## Mn3CuAl4 in P4/mmm, Cd(Mn) (site 2 of 2), sublattice concentration 1/12
r²SCAN results
density of states within about 0.4 eV of the Fermi level: 0.414 states/eV per atom
spin polarisation near the Fermi level: -21.05 %
net spin moment of the cell: 30.52 μB
largest spin moment on one atom: 3.237 μB

## NaHgPS4 in I-4, (100) face, t_film = 12.7 Å
HSE06 results
remark: doubtful: the cells may differ in a second way, such as a distortion that only some of them made, so their differences needn't come from the stated change
calculated band gap: 3.37 eV

## KNaLaNbO5 in P4/nmm, (100) face, t_film = 11.5 Å
MS0 results
ionization potential: 4.20 eV

## Na3Fe3Se6H2O22 in P1, dopants on nearby sites
LDA+U results
net spin moment of the cell: 13 μB
largest spin moment on one atom: 4.135 μB

## LaInZnTeSe2 in Pm
r²SCAN results
volume: 32.4 Å³ per atom

## Pt3Cu4 in R3m
PET-OMat-S (machine-learned potential) results
bulk modulus: 182 GPa

## Zr3Ta3Ir2 in R32
r²SCAN results
volume: 18.3 Å³ per atom

## FeZn2Al6 in P-62m
LDA results
density of states within about 0.4 eV of the Fermi level: 0.433 states/eV per atom

## Cd5SeTe4 in Imm2, (100) surface, 9.1 Å film
GGA-PBEsol results
electron affinity: 3.95 eV

## Lu8O8H3F5 in R3m
HSE06 results
volume: 12.3 Å³ per atom

## In3GaP2Sb2 in R3m
HSE06 results
density of states within about 0.4 eV of the Fermi level: 0.023 states/eV per atom

## ordered Bi2S2.5Se0.5 in C2/m, (010) face, t_film = 4.0 Å
HSE06 results
calculated band gap: 2.10 eV

## WNiRu3 in Cm
PET-OMat-S (machine-learned potential) results
volume: 13.7 Å³ per atom

## Ti2Rh2CoCuAl2 in P-4m2, Ga(Al), sublattice concentration 1/8
GGA-PBEsol results
lattice constant a: 4.221 Å
lattice constant c: 5.988 Å
mean distance from the doped site to its 8 nearest neighbours: 2.601 Å
change in volume per atom: -0.017 %

## TaNiGe in Pnma, (001) face, t_film = 3.6 Å
MACE-MPA-0 (machine-learned potential) results
surface energy: 1.97 J/m²

## Zn3V2O8 in Cmce, Co substituting for V, 1 in 4
r²SCAN+rVV10 results
calculated widest gap near the Fermi level: 0.614 eV
calculated gap between filled and empty levels: 0.000 eV
experimental value: undoped Zn3V2O8 (Cmce): band gap 2.96 eV (powder, UV-vis absorption edge with integrating sphere)

## CuZnAs in P-3m1
WC results
density of states within about 0.2 eV of the Fermi level: 0.264 states/eV per atom

## Ca6Mg3Cu10Au2Ga9 in P2, dopants on mutually distant sites
HSE12s results
density of states within about 0.4 eV of the Fermi level: 0.372 states/eV per atom

## Mn2B in I4/mcm, Ag(Mn), sublattice concentration 1/16
GGA-PBEsol results
remark: doubtful: the cells may be in different spin or electronic states, so their differences needn't come from the stated change
substitution energy: 3.64 eV

## NpTe in Pm-3m, (110) face, t_film = 10.4 Å
r²SCAN results
net magnetic moment: 2.47 μB per atom

## Ba3AlO5 in I4/mcm, Y(Ba) (10-fold site), sublattice concentration 1/24
r²SCAN results
density of states within about 0.4 eV of the Fermi level: 0.780 states/eV per atom

## Be2Zr in P6/mmm, (11-20) surface, 9.5 Å film
r²SCAN+D3(BJ) results
calculated band gap: 0.00 eV

## Mg4NiAu2 in R-3m, Au(Mg)^{0} (7-fold site), 28-atom supercell, referenced to the pure elements
LDA results
remark: doubtful: it includes the strain energy of another functional's geometry
formation energy: 0.59 eV

## Ca2Ir2GaSi in P4mm
r²SCAN results
bulk modulus: 77 GPa